DFT results

Ge7Si5 in P3m1, B substituting for Si (site 1 of 5), 1 in 15 by PET-OMAD-S (machine-learned potential) -> substitution energy E$_{sub}$ 0.54 eV
orthorhombic iron monoboride in Cmcm by PBE -> mean density of states in a window of roughly ±0.4 eV centred on E$_{F}$ 0.759 states/eV per atom, spin polarization near the Fermi level -49.30 %, largest single-site spin moment (m$_{max}$) 1.229 μB; vs experimental value: FeB (Pnma): ordered moment 1.1 μB (for Fe, 4 K, magnetisation)